DFT results

formula; space group; system; experiment; theory; remark; result
Sn2SSe3; Pmn21; -; -; PET-OMat-S+D3(BJ) (machine-learned potential); -; atomic volume 25.0 Å^3/atom
Mn3FeBC3; Pm; -; -; DFT (r2SCAN); -; "density of states within about 0.4 eV of the Fermi energy 0.443 states/eV per atom; spin polarization near EF -22.96 %; polycrystalline shear modulus in the Voigt-Reuss-Hill approximation 105.2 GPa; modulus of elasticity (Hill average) 264.6 GPa; largest atomic spin magnetic moment 2.632 μ_B; Hill-averaged Poisson ratio 0.257"
Al7N2As5; Cm; silicon replacing aluminum (site 4 of 4), substituted fraction x = 1/14; -; mBJ; -; "calculated largest Eg near the Fermi energy 0.345 eV; calculated ε(lowest unoccupied) − ε(highest occupied) 0.000 eV"
Ti2Si; I4/mcm; (100) surface, 6.1 Å film; -; DFT (r2SCAN); -; "nearest-neighbor distance averaged over all atoms 2.520 Å; extent of the slab's atomic coordinates along the surface normal 4.531 Å; shortest interatomic distance 2.459 Å"
Pt5TlP; P4/mmm; neutral thallium-on-platinum antisite (11-fold site), cell size N_atoms = 28; -; hybrid DFT (HSE06); -; density of states within about 0.4 eV of the Fermi energy 0.256 states/eV per atom
LiBeN(001) slab; P21/c; film 9.4 angstroms in thickness; -; hybrid DFT (HSE06); -; surface energy γ 2.65 J m⁻²
Co5Cu; Pm; -; -; OFR2; -; net magnetic moment μ 1.39 Bohr magnetons per atom
Pt3Ni5; P4/mmm; -; -; MACE-MPA-0 (machine-learned potential); -; "polycrystalline shear modulus in the Voigt-Reuss-Hill approximation 87.41 GPa; modulus of elasticity (Hill average) 231.5 GPa; C11 358.2 GPa; C12 133.2 GPa; C13 183.4 GPa; C33 263.3 GPa"
AgRu(11-20) slab; R-3m; film 6.8 angstroms in thickness; -; DFT (LDA); -; workfunction 4.55 eV
MgYNi2Si2(11-20) slab; P-3m1; film 8.1 angstroms in thickness; -; hybrid DFT (HSE06); doubtful: it includes the strain energy of another functional's geometry; surface energy γ 1.53 J m⁻²
LaAu2Ag2; I4/mmm; -; -; PET-OMAD-S (machine-learned potential); -; lowest zone-center optical phonon frequency (negative if imaginary) 63.66 1/cm
NbW3; P42/mmc; neutral tungsten-on-niobium antisite, cell size N_atoms = 32; -; hybrid DFT (HSE06); -; density of states within about 0.4 eV of the Fermi energy 0.507 states/eV per atom
Al2GaB3N6; P31m; -; -; DFT (LDA); doubtful: it includes the strain energy of another functional's geometry; ΔEf -1.11 eV atom⁻¹
Cs2UO4; I4/mmm; -; formation enthalpy -1931 kJ/mol (298.15 K); DFT (r2SCAN); -; ΔEf -2.84 eV atom⁻¹
TaWGe2Si2(110) slab; P4/mmm; film 6.9 angstroms in thickness; -; HSE12s+SOC; -; density of states within about 0.2 eV of the Fermi energy 0.575 states/eV per atom
Au13Cu3; Amm2; neutral Cu-on-Au antisite (site 1 of 7), 32-atom cell, Au-rich; -; PET-MAD-S 1.6 (machine-learned potential); -; defect formation enthalpy ΔHf -0.13 eV